- trigonal ordered Mg0.75Cd0.25Po [P-3m1]: HSE06 (remark: without spin-orbit coupling) calculated bandgap energy 0.54 eV
- cubic ordered Sr0.25Ca0.75Cl2 [Pm-3m]: r2SCAN modulus of rigidity 14 GPa, Young's modulus 37 GPa
- monoclinic MoO3 (molybdic anhydride) [Pc]: r2SCAN+U ΔH_f -1.90 eV/atom; vs experimental value: MoO3 (Pnma): formation enthalpy = -181.5 kcal/mol
- Mg4Te3I2 [I-4m2]: HSE06 calculated bandgap energy 3.58 eV
- orthorhombic Lu2PdSi3 [C2221]: r2SCAN ΔH_f -0.85 eV/atom
- monoclinic YRhB2O6 [C2/c]: r2SCAN r2SCAN-BTE phonon thermal conductivity at 300 K, maximised over all directions 14.82 W/(m K), r2SCAN lattice thermal conductivity to linear CTE ratio κ_L/α at 300 K 2.09 MW/m
- Li2AgTaTe4 [P-42m], temperature: 300: Boltzmann equation in r2SCAN lattice thermal conductivity (κ_xx + κ_yy + κ_zz)/3 at 300 K (r2SCAN, BTE) 1.85 W/(m K), lattice thermal conductivity along the least conductive direction at 300 K (BTE, r2SCAN) 1.32 W/(m K), highest-to-lowest directional ratio of lattice thermal conductivity κ_l at 300 K obtained by solving the BTE with r2SCAN force constants 2.18, mode-averaged phonon linewidth normalized by frequency at 300 K with the r2SCAN meta-GGA 3.3 %, fraction of the phonon thermal conductivity carried by interband tunneling at 300 K (r2SCAN BTE) 2.41 %
- tetragonal Ga2Te5 (digallium pentatelluride) [P4/nnc], temperature: 600, bands: hse06, carriers: holes, doping: 19: perturbation theory (r2SCAN) ε_∞ (AMSET input) 13.2
- Sr5As4 [Cmce], (001) surface: r2SCAN+rVV10 ionisation energy 2.64 eV
- orthorhombic NaPbMgInSe4 [Imma]: r2SCANh calculated smallest direct gap 1.25 eV, mass per unit volume 5.86 g/cm³, formation energy ΔE_cp relative to the most competing phases 49 meV per atom
- tetragonal Hf2CoCuSn2 [P-4m2], temperature: 300: r2SCAN r2SCAN-BTE phonon thermal conductivity at 300 K, maximised over all directions 13.84 W/(m K), isotope-pure κ_ph at T = 300 K, averaged over directions (BTE, r2SCAN) 13.48 W/(m K), four-phonon scattering fraction for heat-carrying modes at 300 K from the Boltzmann transport equation with r2SCAN 3.2 %, phonon mean free path at 50% cumulative lattice thermal conductivity at 300 K (BTE, r2SCAN) 76.3 nm, κ_ph,a (300 K, r2SCAN BTE) 13.84 W/(m K), lattice thermal conductivity along the b axis at 300 K (BTE, r2SCAN) 13.84 W/(m K)
- trigonal Ca2Th4P5 [P-3m1], wavelength: 555, thickness: 200: PBEsol polarization contrast in reflectance at 555 nm 3 points
- GaSbTe [Pnma], temperature: 300: r2SCAN lattice thermal conductivity κ_L in the c direction at 300 K from the phonon BTE with the r2SCAN functional 2.07 W/(m K)
- hexagonal Y2O2S (diyttrium dioxide sulfide) [P63/mmc]: r2SCAN ΔH_f -3.50 eV/atom
- Zn2PdO3 [P-4m2], temperature: 300: r2SCAN r2SCAN-BTE phonon thermal conductivity at 300 K, maximised over all directions 31.33 W/(m K), isotope-pure κ_ph at T = 300 K, averaged over directions (BTE, r2SCAN) 28.12 W/(m K), four-phonon scattering fraction for heat-carrying modes at 300 K from the Boltzmann transport equation with r2SCAN 11.0 %, phonon mean free path at 50% cumulative lattice thermal conductivity at 300 K (BTE, r2SCAN) 57.9 nm, κ_ph,a (300 K, r2SCAN BTE) 31.33 W/(m K), lattice thermal conductivity along the b axis at 300 K (BTE, r2SCAN) 31.33 W/(m K)
- cubic Hf3N4 [I-43d]: r2SCAN V/N 10.7 A^3/atom; vs experimental value: volume = 10.75 Å³/atom (diffraction)
- orthorhombic MgSiAs2 (magnesium silicon arsenide) [Pna21]: r2SCAN incompressibility 65 GPa
- rhombohedral PtSnS4 [R-3m], temperature: 300: r2SCAN+rVV10 lattice thermal conductivity κ_L in the c direction at 300 K from the phonon BTE with the r2SCAN functional 1.70 W/(m K)
- face-centered cubic cobalt metal (110) surface: r2SCAN electron work function 4.55 eV; vs experimental value: Co (fcc, Fm-3m): work function = 5 eV
- trigonal PbLa4Ti4O15 [P-3c1]: PBEsol incompressibility 170 GPa
- orthorhombic SrZnSb2 [Pnma]: r2SCAN+rVV10 total magnetic moment per atom 0.00 μB/atom
- orthorhombic MgBe2S3 [Cmc21]: r2SCAN+rVV10 total magnetic moment per atom 0.00 μB/atom
- triclinic KSbP2S6 [P1]: r2SCAN ΔH_f -0.53 eV/atom
- rhombohedral Zr6CBr12 [R-3]: r2SCAN total magnetic moment per atom 0.00 μB/atom
- monoclinic Tl2Sb2O(PO4)2 (130) surface [Cm]: r2SCAN surface energy σ 0.18 J m-2
- Ca3La7Ce3N13 [R3], (21-31) surface: r2SCAN surface energy σ 0.82 J m-2
- monoclinic Tm3O4F [C2/m]: r2SCAN ΔH_f -4.00 eV/atom
- rhombohedral Si2O3 (disilicon trioxide) [R-3c]: r2SCAN incompressibility 39 GPa
- trigonal PbGeAsO6 [P312]: r2SCAN+rVV10 ΔH_f -1.50 eV/atom
- diaspore (aluminium oxide hydroxide) [Pnma]: r2SCAN static k value 8.0
- trigonal Ni4B9N9Br8 [P3m1]: r2SCAN+rVV10 calculated bandgap energy 1.18 eV
- triclinic Al2TiV2O10 [P-1]: r2SCAN+U V/N 11.1 A^3/atom